Ba6IrMn5O18 [P3m1]
functional: r2SCAN
net magnetic moment μ: 0.65 μ_B/atom

rutile-type F2Ni, +1.2% biaxial strain in the (001) plane
functional: LAK
net magnetic moment μ: 0.00 μ_B/atom

Fe2O14P4Sr [P-1], spins ferromagnetic
functional: HSEsol
net magnetic moment μ: 0.48 μ_B/atom

CrGe3La [P63/mmc], -3% biaxial strain in the (0001) plane, other dimensions held
functional: revPBE
net magnetic moment μ: 0.24 μ_B/atom
experiment: unstrained CrGe3La (hexagonal, P63/mmc): saturation moment per atom 0.24 μB (magnetization)

Fe3N4 [Fd-3m]
functional: AM05+U
net magnetic moment μ: 0.31 μ_B/atom

FeMn3P4 [Pm], +1.5% biaxial strain in the (010) plane, other dimensions held
functional: PBE
net magnetic moment μ: 0.58 μ_B/atom

Hf2CoNiSi2 [R3m], +0.5% uniaxial strain along [0001]
functional: revTPSS
net magnetic moment μ: 0.15 μ_B/atom

Sr2TiRuO6 [I4/m], +2.4% biaxial strain in the (001) plane, other dimensions held
functional: LDA
net magnetic moment μ: 0.18 μ_B/atom

Co2NbTi [P4/mmm]
functional: PBEsol
remark: not the ground state
net magnetic moment μ: 0.57 μ_B/atom

Zr4Cr3N7 [C2/m]
functional: HSE03
net magnetic moment μ: 0.57 μ_B/atom

CrPS4, sheet
functional: HSE06
net magnetic moment μ: 0.50 μ_B/atom

FeLi2MnO4 [P2], +1.5% uniaxial strain along [010]
functional: PBEsol
net magnetic moment μ: 0.00 μ_B/atom

Cr2Cs2In2O7 [P-31m]
functional: r2SCAN
net magnetic moment μ: 0.46 μ_B/atom

LaFeSe3 [R3m]
functional: r2SCAN
net magnetic moment μ: 0.00 μ_B/atom

FeMgO3 [R-3], +1% biaxial strain in the (0001) plane
functional: PBE
net magnetic moment μ: 0.40 μ_B/atom

BiFeO3 [R3c], at 5 GPa
functional: HSE03
net magnetic moment μ: 0.00 μ_B/atom
experiment: BiFeO3 (perovskite): saturation moment per atom 0.01 μB (in a saturating field, 5 K, weak ferromagnetism of canted antiferromagnet, epitaxial film, SQUID magnetometry)